crystal, symmetry, case, functional, remark, theoretical band gap [eV], lab value
wolframite-type iron(II) molybdate, -, "(001) slab, 4.9 Å film", HISS, -, 3.55, -
SnSi2Ge6C, "Cm, monoclinic", -, mBEEF, -, 0.00, -
MgSc2Au4In, -, "(11-20) film, about 12 Å thick ({110} on the underlying cubic axes), with Al for the outermost In", GGA-PBEsol, -, 0.00, -
CdHgTe2, P21/c, "sheet, 1 layer", HSE06+D3(BJ), -, 2.00, -
Zr4AgZn, "P4/mmm, tetragonal", "(110) slab, 4.6 Å film", HSE, -, 0.00, -
V11Ru, Immm, -, r²SCAN, -, 0.00, -
MgY2Sc, "P4mm, tetragonal", "(110) slab, 7.4 Å film", HSE, -, 0.00, -
Ta2Nb2CN, "P3m1, trigonal", "(11-20) slab, 9.3 Å film", HSE, -, 0.00, -
Ag2InGaSeTe3, "P1, triclinic", -, r2SCANh, -, 1.11, -
Pt8Al, "I4/mmm, tetragonal", -, SG4, -, 0.00, -
TaAs2, I4/mmm, "(100) surface, 10.2 Å film", optB88-vdW, -, 0.00, -
Cd2Zn2Hg2S3Se3, "Cm, monoclinic", -, SOGGA11-X, -, 3.04, -
hafnium monosulfide, "I4_1md, tetragonal", "(110) slab, 8.3 Å film", HISS, -, 0.30, -
Nb5Al, "Cmmm, orthorhombic", "(010) slab, 6.8 Å film", BEEF-vdW, -, 0.00, -
bismuth tantalate, "Cm, monoclinic", "(010) slab, 5.9 Å film", HSE, -, 4.26, "bulk BiTaO4 (P-1): band gap 2.77 eV (powder, UV-visible diffuse reflectance)"
Ce2GeBr2, "P-3m1, trigonal", -, r2SCAN+D3(BJ), doubtful: the cell isn't fully relaxed, 0.00, -
V3Mn2Fe, "P4/mmm, tetragonal", -, PBEsol+DMFT, -, 0.00, -
Sc2PdAg, "P4/mmm, tetragonal", "(110) slab, 11.7 Å film", LDA, -, 0.00, -
SrMgAu5, "I-4m2, tetragonal", "(100) slab, 7.1 Å film", r²SCAN, -, 0.00, -
TaW5Mo, "Fmm2, orthorhombic", -, HSE, -, 0.00, -
ordered Mg0.25Zn0.75O, "I4/mmm, tetragonal", -, HSE, -, 3.13, "Mg0.25Zn0.75O (alloy, P63mc): band gap 3.83 eV (film, optical absorption)"
Ti2TaNi2Al5, P4/mbm, "(101) surface, 7.1 Å film", AM05, -, 0.00, -
K2NaZnF6, "Fm-3m, cubic", -, HSE, -, 0.00, -
RhCo3Ag2, "P1, triclinic", -, HSE12s, -, 0.00, -